Simulation summary

DFT-r2SCAN run on Mg5LaY2 in I4/mmm finished: unit-cell edge length a = 5.335 Å, unit cell dimension c = 15.28 Å
DFT-r2SCAN run on C1 Ge1 Si1 Sn1 in #24, phosphorus atom occupying a tin lattice site, 1-in-8 replacement finished: unit-cell edge length a = 5.176 Å, unit-cell edge length b = 5.335 Å, unit cell dimension c = 10.12 Å, average distance from the dopant site to its 2 nearest neighbors = 1.894 Å, volumetric strain based on volume per atom = -2.583 %
DFT-r2SCAN run on Ba1 Ge2 Ni1 Sn1 in #107, silver atom occupying a nickel lattice site, 1-in-5 replacement finished: unit-cell edge length a = 4.675 Å, unit cell dimension c = 10.41 Å, average distance from the dopant site to its 5 nearest neighbors = 2.766 Å, volumetric strain based on volume per atom = 2.847 %
DFT-r2SCAN run on V3Mo2Pd in P4/mmm, Nb substituting for V (next to 4 Mo, 4 Pd and 6 V), 1 in 12 finished: unit-cell edge length a = 3.094 Å, unit cell dimension c = 9.107 Å, average distance from the dopant site to its 14 nearest neighbors = 2.886 Å, volumetric strain based on volume per atom = 1.353 %
DFT-r2SCAN run on Sr2ZnTe2F2 in P-4m2 finished: unit-cell edge length a = 4.241 Å, unit cell dimension c = 9.342 Å
DFT-r2SCAN run on Ca2Rh3Pt in R-3m, Co substituting for Rh, 1 in 12 finished: unit-cell edge length a = 5.295 Å, unit cell dimension c = 13.20 Å, average distance from the dopant site to its 6 nearest neighbors = 2.611 Å, volumetric strain based on volume per atom = -0.405 %
DFT-r2SCAN run on Cd2 S2 Se1 Zn1 in #1, indium atom occupying a cadmium lattice site (site 4 of 4), 1-in-8 replacement finished: unit-cell edge length a = 4.080 Å, unit-cell edge length b = 7.119 Å, unit cell dimension c = 11.02 Å, average distance from the dopant site to its 4 nearest neighbors = 2.661 Å, volumetric strain based on volume per atom = 1.307 %
r²SCAN+rVV10 run on Mo2 Nb1 Te8 W1 in #187, selenium atom occupying a tellurium lattice site (site 1 of 4), 1-in-32 replacement finished: unit-cell edge length a = 3.569 Å, unit cell dimension c = 28.19 Å, average distance from the dopant site to its 3 nearest neighbors = 2.557 Å, volumetric strain based on volume per atom = -0.612 %
DFT-r2SCAN run on MgCuIn4 in I4/mcm, Li substituting for Mg, 1 in 4 finished: unit-cell edge length a = 6.863 Å, unit cell dimension c = 11.14 Å, average distance from the dopant site to its 10 nearest neighbors = 2.924 Å, volumetric strain based on volume per atom = -1.444 %
DFT-PBEsol run on Hf1 Ni1 Rh4 Zn2 in #123, gallium atom occupying a zinc lattice site (14-fold site), 1-in-8 replacement finished: unit-cell edge length a = 4.279 Å, unit cell dimension c = 6.019 Å, average distance from the dopant site to its 14 nearest neighbors = 2.817 Å, volumetric strain based on volume per atom = 0.082 %
DFT-r2SCAN run on Ge1 Sn2 Te4 in #2, bismuth atom occupying a tin lattice site, 1-in-10 replacement finished: unit-cell edge length a = 4.205 Å, unit-cell edge length b = 7.400 Å, unit cell dimension c = 8.291 Å, average distance from the dopant site to its 6 nearest neighbors = 3.138 Å, volumetric strain based on volume per atom = 0.848 %
DFT-r2SCAN run on Ge6 Ru7 Zr4 in #229, antimony atom occupying a germanium lattice site, 1-in-12 replacement finished: unit-cell edge length a = 8.174 Å, average distance from the dopant site to its 5 nearest neighbors = 2.658 Å, volumetric strain based on volume per atom = 1.355 %
DFT-r2SCAN run on Hf3Co2NiSi3 in P3m1 finished: unit-cell edge length a = 3.936 Å, unit cell dimension c = 10.82 Å
DFT-r2SCAN run on Ba1 Rh2 Zn2 in #139, lanthanum atom occupying a barium lattice site, 1-in-5 replacement finished: unit-cell edge length a = 4.529 Å, unit cell dimension c = 9.740 Å, average distance from the dopant site to its 18 nearest neighbors = 3.392 Å, volumetric strain based on volume per atom = -2.362 %
DFT-r2SCAN run on HfZrSi2 in Amm2 finished: unit-cell edge length a = 3.740 Å, unit-cell edge length b = 3.733 Å, unit cell dimension c = 9.865 Å
DFT-r2SCAN run on La4 Ni3 Sb8 in #42, lead atom occupying an antimony lattice site (site 3 of 3), 1-in-16 replacement finished: unit-cell edge length a = 8.867 Å, unit-cell edge length b = 8.847 Å, unit cell dimension c = 20.03 Å, average distance from the dopant site to its 3 nearest neighbors = 2.570 Å, volumetric strain based on volume per atom = 0.382 %
DFT-r2SCAN run on Ge4 Se3 Te1 in #31, chlorine atom occupying a tellurium lattice site, 1-in-4 replacement finished: unit-cell edge length a = 11.56 Å, unit-cell edge length b = 5.833 Å, unit cell dimension c = 5.827 Å, average distance from the dopant site to its 6 nearest neighbors = 3.028 Å, volumetric strain based on volume per atom = -0.955 %
DFT-r2SCAN run on B2 Mg2 Rh5 V1 in #127, titanium atom occupying a vanadium lattice site, 1-in-4 replacement finished: unit-cell edge length a = 9.373 Å, unit cell dimension c = 2.905 Å, average distance from the dopant site to its 10 nearest neighbors = 2.644 Å, volumetric strain based on volume per atom = 0.405 %
DFT-r2SCAN run on In4 Sn1 Te5 in #139 finished: unit-cell edge length a = 4.435 Å, unit cell dimension c = 31.22 Å, crystallographic density Dx = 6.577 g cm⁻³, average nearest-neighbor distance = 3.116 Å, minimum distance between any two atoms = 3.109 Å
DFT-r2SCAN run on Co1 Hf1 Si1 in #62, molybdenum atom occupying a cobalt lattice site, 1-in-8 replacement finished: unit-cell edge length a = 6.362 Å, unit-cell edge length b = 3.863 Å, unit cell dimension c = 7.116 Å, average distance from the dopant site to its 4 nearest neighbors = 2.461 Å, volumetric strain based on volume per atom = 2.525 %
DFT-r2SCAN run on Ga7P2As2Sb3 in P1, Cd substituting for Ga (next to 4 Sb), 1 in 14 finished: unit-cell edge length a = 4.066 Å, unit-cell edge length b = 5.819 Å, unit cell dimension c = 15.01 Å, average distance from the dopant site to its 4 nearest neighbors = 2.730 Å, volumetric strain based on volume per atom = 0.891 %
DFT-HSE06 run on Ac1 Na1 Po2 in #166 finished: unit-cell edge length a = 4.850 Å, unit cell dimension c = 23.13 Å, crystallographic density Dx = 7.063 g cm⁻³, average nearest-neighbor distance = 3.395 Å, minimum distance between any two atoms = 3.390 Å
DFT-r2SCAN run on Au2 Cu4 Pd1 Sn5 in #156 finished: unit-cell edge length a = 4.162 Å, unit cell dimension c = 15.47 Å
DFT-r2SCAN run on Cu1 O2 Sr1 in #63, indium atom occupying a copper lattice site, 1-in-8 replacement finished: unit-cell edge length a = 3.559 Å, unit-cell edge length b = 16.30 Å, unit cell dimension c = 3.996 Å, average distance from the dopant site to its 4 nearest neighbors = 2.108 Å, volumetric strain based on volume per atom = 1.564 %
DFT-HSE06 run on Al3 As3 In1 Sb1 in #156 finished: unit-cell edge length a = 4.168 Å, unit cell dimension c = 13.73 Å
r²SCAN+rVV10 run on beta-PbO in Pbcm, Hf substituting for Pb, 1 in 16 finished: unit-cell edge length a = 5.901 Å, unit-cell edge length b = 5.647 Å, unit cell dimension c = 4.622 Å, average distance from the dopant site to its 4 nearest neighbors = 2.034 Å, volumetric strain based on volume per atom = -0.443 %
DFT-HSE06 run on H2Ti6O13 in C2/m finished: unit-cell edge length a = 14.76 Å, unit-cell edge length b = 3.724 Å, unit cell dimension c = 9.274 Å [measured: a = 14.67, b = 3.745, c = 9.259 Å (295 K, neutron powder diffraction, on the paper's own axes)]
DFT-r2SCAN run on K1 P2 Rb3 Zn1 in #160, selenium atom occupying a phosphorus lattice site (5-fold site), doped with 12.5% selenium finished: unit-cell edge length a = 5.916 Å, unit cell dimension c = 26.62 Å, average distance from the dopant atom to the nearest neighboring atom = 2.322 Å, volumetric strain based on volume per atom = 2.748 %
DFT-r2SCAN run on InGa7PSb7 in Cm, Sn substituting for Ga (site 6 of 7), 1 in 14 finished: unit-cell edge length a = 28.32 Å, unit-cell edge length b = 4.371 Å, unit cell dimension c = 7.546 Å, average distance from the dopant site to its 4 nearest neighbors = 2.821 Å, volumetric strain based on volume per atom = 2.458 %
DFT-PBEsol run on Pd2 Sn1 Y1, slab model of the (110) surface, ~7 Å thick finished: unit-cell edge length a = 4.733 Å, unit-cell edge length b = 6.694 Å, average nearest-neighbor distance = 2.800 Å, distance between the outermost atomic planes = 4.949 Å
r²SCAN+D3(BJ) run on elemental phosphorus in #38 finished: unit-cell edge length a = 3.246 Å, unit-cell edge length b = 9.941 Å, unit cell dimension c = 7.868 Å
DFT-r2SCAN run on Hf4NbC2N3 in C2/m finished: unit-cell edge length a = 10.70 Å, unit-cell edge length b = 3.211 Å, unit cell dimension c = 7.872 Å